Calculated properties

Li (#139) by LDA -> DOS near EF (about ±0.4 eV) 0.473 states/eV per atom, Hill-averaged shear modulus GH 5.20 GPa, aggregate Young's modulus Y (VRH) 13.99 GPa, elastic constant C11 30.48 GPa, elastic constant C12 2.37 GPa, elastic constant C13 12.44 GPa [experimental value: Li (Im-3m): shear modulus = 4.4 GPa (Voigt-Reuss-Hill average of measured elastic constants); Li (bcc, Im-3m): Young's modulus = 11.7 GPa]
Ru6Al4SiGe (C2/m) by TPSS -> DOS near EF (about ±0.4 eV) 0.571 states/eV per atom
Y6Ag4AlGa (C2/m) by BEEF-vdW -> DOS near EF (about ±0.4 eV) 0.911 states/eV per atom
GaCd₅Mn₂ (#55), on the lattice of Mn2Zn5Ga by PBEsol -> DOS near EF (about ±0.4 eV) 0.466 states/eV per atom, near-EF spin polarization -0.52 %, Hill-averaged shear modulus GH 99.04 GPa, aggregate Young's modulus Y (VRH) 268.0 GPa, maximum spin magnetic moment on a single atom 2.323 μ_B, Poisson's ratio (Voigt–Reuss–Hill average) 0.353